Janus SnSSe (P3m1), sheet, 4 layers
functional: PBE+D3(BJ)
remark: doubtful
E$_{vac}$ − E$_{VBM}$: 6.36 eV

InAlO3 (R3m), (11-20) surface, 11.4 Å film
functional: r2SCAN meta-GGA
nearest-neighbor distance averaged over all atoms: 1.895 Å
distance between the top and bottom atomic planes of the slab: 11.16 Å
shortest nearest-neighbor distance: 1.709 Å

zinc blende GaN(110) slab, d$_{slab}$ = 6.4 Å
functional: LAK
electron affinity: 4.11 eV
measured: GaN (wurtzite, P63mc): electron affinity = 4.1 eV (298 K)

Al$_3$As$_2$Bi(100) slab (I$\bar{4}$m2), d$_{slab}$ = 4.2 Å
functional: DFT (PBEsol)
nearest-neighbor distance averaged over all atoms: 2.455 Å
distance between the top and bottom atomic planes of the slab: 3.892 Å
shortest nearest-neighbor distance: 2.393 Å

wurtzite AlN, neutral N vacancy, 36-atom supercell
functional: r2SCAN meta-GGA
calculated largest eigenvalue gap in the neighborhood of the Fermi level: 2.893 eV
calculated HOMO-LUMO energy gap ΔE$_{HL}$: 0.330 eV
measured: undoped AlN (wurtzite, P63mc): band gap = 6.2 eV (300 K, direct)

In$_3$NPAs(11$\bar{2}$0) slab (P3m1), d$_{slab}$ = 8.0 Å
functional: DFT (PBE)
E$_{vac}$ − E$_{VBM}$: 4.92 eV

SnGe$_2$SeTe$_2$(11$\bar{2}$0) slab (P3m1), d$_{slab}$ = 8.4 Å
functional: LAK
electron affinity: 3.94 eV

Ge$_2$Sb$_2$Se$_2$S$_3$ (Cm)
functional: DFT (PBE)
remark: doubtful: it includes the strain energy of another functional's geometry
energy of mixing ΔE$_{mix}$ (reference states: Ge$_2$Sb$_2$Se$_5$ and Ge$_2$Sb$_2$S$_5$, both in space group Cm): 5.694 meV atom⁻¹

NiPt(11$\bar{2}$0) slab (P$\bar{6}$m2), d$_{slab}$ = 5.4 Å
functional: MACE-MPA-0 (machine-learned potential)
surface energy per unit area: 1.86 J/m2

MoB (I41/amd), (110) surface, 4.4 Å film
functional: DFT-LDA
work function φ: 5.05 eV

hexagonal ZnSe(10$\bar{1}$0) slab, d$_{slab}$ = 3.4 Å
functional: HSE06@PBE
electron affinity: 3.10 eV
measured: ZnSe (F-43m): electron affinity = 4.09 eV (approximate value)

ZrS, (110)-oriented film, thickness of about 8 Å, with substitution of the outermost S by Te
functional: DFT (PBE)
nearest-neighbor distance averaged over all atoms: 2.596 Å
vertical distance between the top and bottom atoms: 7.103 Å
shortest interatomic distance between a substituted site and the remainder of the film: 2.838 Å

ordered AlP$_{0.5}$Sb$_{0.5}$ (R3m), neutral P-on-Al antisite defect (next to 3 P and 1 Sb), 28-atom host supercell, chemical potentials taken from the elemental phases
functional: DFT (PBE)
remark: doubtful: it includes the strain energy of another functional's geometry
E$_f$: 2.37 eV

CuAl$_4$ (C2/m)
functional: EAM (force field)
lowest q = 0 optical phonon frequency ν$_{opt}$ (minus sign if imaginary): 171.3 1/cm

BaSb2O6 (P-31m)
functional: r2SCAN meta-GGA
volume per atom: 15.8 Å^3/atom
measured: volume = 15.59 Å³/atom (294 K, diffraction)

YGaAlN$_3$ (Cm)
functional: SevenNet-0 (machine-learned potential)
volume per atom: 13.6 Å^3/atom

HfVSe$_2$Te$_2$ (Pm)
functional: PBE+D3(BJ)
net magnetization: 0.22 Bohr magnetons per atom

tetragonal AgInSe$_2$(110) slab, d$_{slab}$ = 8.6 Å
functional: r2SCAN+D3(BJ)-ATM
electron affinity: 4.44 eV

SnSiO4 (Cmmm), (010) surface, 6.4 Å film
functional: HSE06@PBE
calculated band-gap energy: 3.35 eV

Hf$_7$TiC$_5$ (Cm)
functional: revTPSS
remark: doubtful: it includes the strain energy of another functional's geometry
energy of mixing ΔE$_{mix}$ (reference states: Hf$_8$C$_5$ and Ti$_8$C$_5$, both in space group R$\bar{3}$m): 12.98 meV atom⁻¹

AlGaO$_3$(11$\bar{2}$0) slab (R3c), d$_{slab}$ = 9.8 Å
functional: LAK
remark: doubtful: it includes the strain energy of another functional's geometry
surface energy per unit area: 1.93 J/m2

zinc blende CdO
functional: DFT-LDA
volume per atom: 15.8 Å^3/atom
measured: CdO (Fm-3m): volume = 12.94 Å³/atom (diffraction)

Bi3SbSe6, neutral Se vacancy (site 2 of 6) in a sheet, 20-atom cell
functional: TPSS
remark: doubtful
electron affinity: 4.61 eV

L12 TiPd$_3$(111) slab, d$_{slab}$ = 8.9 Å
functional: WC
density of states N(E) averaged over approximately E$_F$ ± 0.2 eV: 0.458 states/eV per atom